Dy4FeZn4Ge6 in Cmc21 by PBE -> lattice parameter a 4.214 angstrom, length of lattice vector b 18.57 angstrom, c lattice constant 15.27 angstrom
WMo3S8 in Imm2, orthorhombic by PBE+D3(BJ) -> lattice parameter a 3.150 angstrom, length of lattice vector b 24.16 angstrom, c lattice constant 5.456 angstrom, mass density 5.823 g/cm3, average nearest-neighbour interatomic distance 2.400 angstrom, minimum first-shell coordination distance d_min of Mo 2.399 angstrom
In2GaAs3 in P63mc, +0.5% biaxial strain in the (0001) plane by PBE -> average volume per atom 27.9 Å3/atom
Si3Ge2Sn in Imm2, orthorhombic, -0.5% (001) biaxial strain by GFN1-xTB (tight binding) -> energy relative to the unstrained structure 0.398 meV atom⁻¹, mean in-plane stress σ_∥ (positive = tensile) -0.535 GPa
Sn3GeO4 in Cm, monoclinic, pressurized to 2 GPa by rev-vdW-DF2 -> CBM effective mass 0.31 m_e
Tl2InBr3 in Cmmm by HSE06@PBE -> theoretical smallest valence-to-conduction band gap at the same k-point 1.736 eV
TaNbP2 in P-6m2, hexagonal by r2SCAN+rVV10 (remark: doubtful) -> mean density of states in a window of roughly ±0.2 eV centred on E_F 0.641 states/eV per atom
zinc-blende BeO, (111) biaxial strain, ε_∥ = +1.6%, ε_⊥ = 0 by PBE (remark: without LO-TO splitting) -> ω_max(Γ) 679 cm⁻¹ [expt.: unstrained BeO (bromellite, P63mc): highest zone-centre phonon 1097 cm⁻¹ (Raman)]
Zn2SnO4 in Pbam by PBE (remark: doubtful) -> static dielectric constant 18.9
K2LiMnF6 in Fm-3m, cubic by LAK -> magnetization M 0.40 Bohr magnetons per atom
HfCoPtSi2 in Cmme, orthorhombic by SCAN -> mean density of states in a window of roughly ±0.2 eV centred on E_F 0.362 states/eV per atom, spin polarization near the Fermi level 7.87 %, maximum local spin moment 0.940 μB
BeReN2 in P63/mmc by r²SCAN -> mean density of states in a window of roughly ±0.2 eV centred on E_F 0.518 states/eV per atom
CuAl3 in C2/m by optB88-vdW -> mean density of states in a window of roughly ±0.2 eV centred on E_F 0.334 states/eV per atom, ⟨v_F⟩ 11.34 10⁵ m/s
Mo5As4 in I4/m, tetragonal by PBEsol -> mean density of states in a window of roughly ±0.2 eV centred on E_F 0.468 states/eV per atom
wurtzite MgO in P63mc, hexagonal by PBEsol+U -> average volume per atom 11.8 Å3/atom [expt.: MgO (Fm-3m): volume 9.34 Å³/atom (296 K, diffraction)]
Cd5Se2Te3 in R-3m, rhombohedral by PBE -> mean density of states in a window of roughly ±0.2 eV centred on E_F 0.298 states/eV per atom
GeBi2Te4 in R-3m, rhombohedral by optB88-vdW -> average volume per atom 34.1 Å3/atom [expt.: volume 29.61 Å³/atom (diffraction)]
CsMn2B2 in I4/mmm, tetragonal by PBE -> theoretical bandgap energy 0.00 eV
Sc2InN3 in P-3m1, trigonal, strained +3.6% in shear between [0001] and [1-100] by MACE-MPA-0 (machine-learned potential) -> energy relative to the unstrained structure 5.053 meV atom⁻¹, tangential stress 3.762 GPa
ζ′-Au5Sn, (10-10) biaxial strain, ε_∥ = +1.6%, ε_⊥ = 0 by PBEsol -> theoretical bandgap energy 0.00 eV [expt.: unstrained Au5Sn (R32): band gap 0 eV (a metal, no gap)]
TaNb3N4 in P-6m2, hexagonal, ε_[0001] = +1.5%, uniaxial by optB86b-vdW -> energy relative to the unstrained structure 5.429 meV atom⁻¹, uniaxial stress (+ tensile, − compressive) 10.61 GPa
CuInSn2P4 in I-4, tetragonal by PET-MAD-S 1.6 (machine-learned potential) -> elastic stiffness c44 45.73 GPa, VRH Poisson's ratio 0.293, longitudinal sound speed in the polycrystalline material 4.844 km/s, transverse acoustic velocity v_T in polycrystalline form 2.623 km/s, Debye temperature (elastic) 304.4 K
CoIr in R-3m, rhombohedral by r²SCAN (remark: not the ground state) -> mean density of states in a window of roughly ±0.2 eV centred on E_F 1.179 states/eV per atom, ⟨v_F⟩ 4.178 10⁵ m/s, spin polarization near the Fermi level -31.96 %, maximum local spin moment 1.969 μB
SnGeSi2O8 in Imm2, orthorhombic by PBEsol -> average volume per atom 9.4 Å3/atom
PbHgSSe in P3m1 by PBE -> average volume per atom 33.5 Å3/atom
B2 CoAl in Pm-3m, +0.5% biaxial strain in the (110) plane by PBE -> average volume per atom 11.7 Å3/atom
L12 MnZn3 in Pm-3m, cubic, FM ordering by RPBE -> theoretical bandgap energy 0.00 eV
Hf2Zr3TiN6 in P3m1, trigonal, -2.4% (0001) biaxial strain by PBEsol -> lattice parameter a 3.093 angstrom, c lattice constant 15.84 angstrom, mass density 9.648 g/cm3, average nearest-neighbour interatomic distance 2.202 angstrom, minimum first-shell coordination distance d_min of Hf 2.199 angstrom, longest Hf bond length in the first coordination shell 2.208 angstrom
GaAl3O6 in R3 by PBEsol -> theoretical bandgap energy 4.78 eV [expt.: GaAl3O6 (alloy, R-3c): band gap 7.88 eV (film, XPS energy-loss onset)]
ScInGaN3 in P-3m1 by PBEsol -> theoretical bandgap energy 0.84 eV
Sr2AlNbO6 in P4/mmm, tetragonal by optB88-vdW -> theoretical smallest valence-to-conduction band gap at the same k-point 0.973 eV
Fe2NiSi in F-43m, cubic by PBEsol -> mean density of states in a window of roughly ±0.2 eV centred on E_F 0.992 states/eV per atom, ⟨v_F⟩ 2.784 10⁵ m/s, spin polarization near the Fermi level -49.99 %, maximum local spin moment 2.475 μB